DFT results

SnO [Pmn21] by r2SCAN+D3(BJ) => lattice parameter a 3.306 Å, theoretical density 5.829 g/cm3, average nearest-neighbor distance 2.121 Å, minimum first-shell coordination distance d_min of O 2.121 Å, first-shell O bond distance (max.) 2.131 Å [expt.: SnO (P4/nmm): density 6.45 g/cm³ (given as specific gravity)]
Mn2IrCo2CuAl2 [P-4m2], ordered P-4m2 structure with 100% unlike-atom pairs by PBEsol => lattice parameter a 4.118 Å, lattice constant c 5.719 Å, theoretical density 9.200 g/cm3, average nearest-neighbor distance 2.496 Å
α-niobium dioxide [I4_1/a], biaxial ε_∥ = -0.5%, (001) plane by HSE06 => lattice parameter a 13.64 Å, lattice constant c 5.965 Å, theoretical density 5.979 g/cm3, average nearest-neighbor distance 1.942 Å, minimum first-shell coordination distance d_min of Nb 1.908 Å, first-shell Nb bond distance (max.) 2.166 Å [expt.: unstrained NbO2 (I41/a): a = 13.696, c = 5.981 Å (diffraction), density 5.9 g/cm³ (single crystal, 293 K)]
Mg2TiSiN4 [Pmn21] by HSE06 => lattice parameter a 6.364 Å, b lattice parameter 5.683 Å, lattice constant c 5.044 Å, theoretical density 3.288 g/cm3, average nearest-neighbor distance 1.840 Å, minimum first-shell coordination distance d_min of Mg 2.037 Å
Ir3Pd2Cu [P-3m1], at a pressure of 3 GPa by r2SCAN => lattice parameter a 2.714 Å, lattice constant c 13.10 Å, theoretical density 16.96 g/cm3, average nearest-neighbor distance 2.658 Å, ⟨d⟩ from the Ir site to its 12 NNs 2.701 Å
CsIBr [Cm], ordered Cm structure with 100% unlike-atom pairs by HSE06 => lattice parameter a 9.625 Å, b lattice parameter 7.174 Å, lattice constant c 9.608 Å, theoretical density 3.404 g/cm3, average nearest-neighbor distance 3.201 Å
La2PdCuO6 [R-3], +1% biaxial strain in the (0001) plane by r2SCAN => lattice parameter a 5.708 Å, lattice constant c 13.09 Å, theoretical density 7.332 g/cm3, average nearest-neighbor distance 2.095 Å, minimum first-shell coordination distance d_min of Cu 2.012 Å, first-shell Cu bond distance (max.) 2.012 Å
Fe2Sn [P-3m1], spins ferromagnetic by PBEsol => lattice parameter a 4.254 Å, lattice constant c 5.229 Å, theoretical density 9.336 g/cm3, average nearest-neighbor distance 2.561 Å
RePd6Au2 [C2/m], biaxial ε_∥ = +1%, (010) plane by r2SCAN => lattice parameter a 8.923 Å, b lattice parameter 3.905 Å, lattice constant c 8.429 Å, theoretical density 14.56 g/cm3, average nearest-neighbor distance 2.736 Å, minimum first-shell coordination distance d_min of Pd 2.720 Å
ordered Cd0.2Hg0.4Zn0.4S [R3m] by r2SCAN => lattice parameter a 4.005 Å, lattice constant c 50.07 Å, theoretical density 5.761 g/cm3, average nearest-neighbor distance 2.431 Å
Eu2H3Cl [P-3m1], biaxial ε_∥ = +1.6%, (0001) plane by PBEsol => lattice parameter a 4.000 Å, lattice constant c 6.486 Å, theoretical density 6.325 g/cm3, average nearest-neighbor distance 2.474 Å, minimum first-shell coordination distance d_min of Cl 2.999 Å, first-shell Cl bond distance (max.) 3.243 Å
ordered In0.6Ga0.4Sb [C2/m] by r2SCAN => lattice parameter a 14.08 Å, b lattice parameter 4.184 Å, lattice constant c 10.31 Å, theoretical density 6.879 g/cm3, average nearest-neighbor distance 2.927 Å, β (conventional cell) 119.7 °
Ni3Ti-type TiPt3, biaxial ε_∥ = +1%, (10-10) plane by r2SCAN => lattice parameter a 5.536 Å, lattice constant c 9.138 Å, theoretical density 17.18 g/cm3, average nearest-neighbor distance 2.766 Å, minimum first-shell coordination distance d_min of Ti 2.768 Å, first-shell Ti bond distance (max.) 2.806 Å [expt.: unstrained TiPt3 (D0_24, P63/mmc): a = 5.52, c = 9.019 Å]
UNi2B2C [I4/mmm], uniaxial strain ∥ [110]: +2.25% by PBEsol => lattice parameter a 3.482 Å, lattice constant c 10.36 Å, theoretical density 10.29 g/cm3, average nearest-neighbor distance 1.842 Å, minimum first-shell coordination distance d_min of Ni 2.051 Å, first-shell Ni bond distance (max.) 2.051 Å
Ti3MoN4 [R-3m] by r2SCAN => lattice parameter a 2.994 Å, lattice constant c 29.84 Å, theoretical density 6.354 g/cm3, average nearest-neighbor distance 2.116 Å, minimum first-shell coordination distance d_min of Ti 2.098 Å, first-shell Ti bond distance (max.) 2.125 Å
Hf2Zr2CN3 [P3m1], biaxial ε_∥ = +3%, (0001) plane by r2SCAN => lattice parameter a 3.279 Å, lattice constant c 10.87 Å, theoretical density 9.739 g/cm3, average nearest-neighbor distance 2.306 Å, minimum first-shell coordination distance d_min of Zr 2.307 Å, first-shell Zr bond distance (max.) 2.384 Å
Ti3PtSi4 [Pm], -1.5% uniaxial strain along [001] by r2SCAN => lattice parameter a 4.944 Å, b lattice parameter 3.732 Å, lattice constant c 6.363 Å, theoretical density 6.383 g/cm3, average nearest-neighbor distance 2.470 Å, minimum first-shell coordination distance d_min of Si 2.424 Å
C28H20N2O2S2 [P2_1/c] by r2SCAN+D3(BJ) => lattice parameter a 5.511 Å, b lattice parameter 11.33 Å, lattice constant c 17.29 Å, theoretical density 1.510 g/cm3, average nearest-neighbor distance 1.174 Å, β (conventional cell) 101.6 ° [expt.: a = 5.572 Å (single crystal, 123 K, single-crystal X-ray diffraction, on the paper's own axes)]
ordered Sc0.25In0.25Al0.5N [P3m1], uniaxial strain ∥ [0001]: -3% by PBEsol => lattice parameter a 3.339 Å, lattice constant c 10.33 Å, theoretical density 4.490 g/cm3, average nearest-neighbor distance 1.940 Å, minimum first-shell coordination distance d_min of In 2.075 Å, first-shell In bond distance (max.) 2.184 Å
Sr2Ti2Sb2OF2 [I4/mmm], biaxial ε_∥ = -1%, (001) plane by r2SCAN => lattice parameter a 4.064 Å, lattice constant c 21.30 Å, theoretical density 5.364 g/cm3, average nearest-neighbor distance 2.417 Å, minimum first-shell coordination distance d_min of F 2.478 Å, first-shell F bond distance (max.) 2.478 Å [expt.: unstrained Sr2Ti2Sb2OF2 (I4/mmm): a = 4.109 Å]
Ni [Fm-3m], -1.5% uniaxial strain along [111] by r2SCAN => lattice parameter a 3.469 Å, theoretical density 9.340 g/cm3, average nearest-neighbor distance 2.438 Å, minimum first-shell coordination distance d_min of Ni 2.438 Å, first-shell Ni bond distance (max.) 2.468 Å, average transverse strain 0.366 % [expt.: unstrained Ni (cubic, Fm-3m): density 8.9 g/cm³ (293 K); unstrained Ni (fcc, Fm-3m): a = 3.524 Å (298 K)]
Ti3Al7 [C2/m] by r2SCAN => lattice parameter a 14.48 Å, b lattice parameter 3.895 Å, lattice constant c 5.628 Å, theoretical density 3.528 g/cm3, average nearest-neighbor distance 2.726 Å, β (conventional cell) 99.58 °
D019 Ni3In by r2SCAN => lattice parameter a 5.288 Å, lattice constant c 4.184 Å, theoretical density 9.533 g/cm3, average nearest-neighbor distance 2.518 Å [expt.: a = 5.32, c = 4.24 Å (Ni3Sn type)]
FeNi4Zn3 [P4/mmm], biaxial ε_∥ = +2%, (001) plane by PBEsol => lattice parameter a 2.653 Å, lattice constant c 12.98 Å, theoretical density 8.841 g/cm3, average nearest-neighbor distance 2.472 Å, minimum first-shell coordination distance d_min of Ni 2.450 Å, first-shell Ni bond distance (max.) 2.653 Å